TiRhCuAl (P4mm) by MACE-MPA-0 (machine-learned potential) => average volume per atom 14.0 Å^3/atom
Sr4Se3S (Pm-3m) by PET-OMAD-S (machine-learned potential) => average volume per atom 29.0 Å^3/atom
NbRu2Al (P4/mmm) by SevenNet-0 (machine-learned potential) => average volume per atom 14.8 Å^3/atom; vs measured: NbRu2Al (Fm-3m): volume = 14.43 Å³/atom (diffraction)
Li2AgIn (F-43m) by PET-OMAD-S (machine-learned potential) => average volume per atom 17.0 Å^3/atom; vs measured: volume = 17.74 Å³/atom (diffraction)
rutile SnO2, -1.5% biaxial strain in the (001) plane by AM05 => average volume per atom 11.9 Å^3/atom; vs measured: unstrained SnO2 (P42/mnm): volume = 11.92 Å³/atom (diffraction)
HgAl2S4 (I-4) by DFT-LDA => average volume per atom 21.4 Å^3/atom; vs measured: volume = 22.07 Å³/atom (diffraction)
A15 V3Ir (Pm-3n) by SevenNet-0 (machine-learned potential) => average volume per atom 13.7 Å^3/atom; vs measured: volume = 13.70 Å³/atom (diffraction)
cubic InP (F-43m), +2% biaxial strain in the (111) plane by PW91 => average volume per atom 27.1 Å^3/atom; vs measured: unstrained InP (F-43m): volume = 25.41 Å³/atom (diffraction)
ZnAl2O4 spinel, +1.6% uniaxial strain along [001] by DFT-LDA => average volume per atom 9.2 Å^3/atom; vs measured: unstrained ZnAl2O4 (Fd-3m): volume = 9.44 Å³/atom (diffraction)
antifluorite Na2S by PBE+D3(BJ) => average volume per atom 22.4 Å^3/atom; vs measured: volume = 23.39 Å³/atom (diffraction)
AlB2-type MoB2 by PET-OMAD-S (machine-learned potential) => average volume per atom 8.6 Å^3/atom; vs measured: volume = 8.36 Å³/atom (diffraction)
CdCl2-type CdBr2 by rev-vdW-DF2 => average volume per atom 29.1 Å^3/atom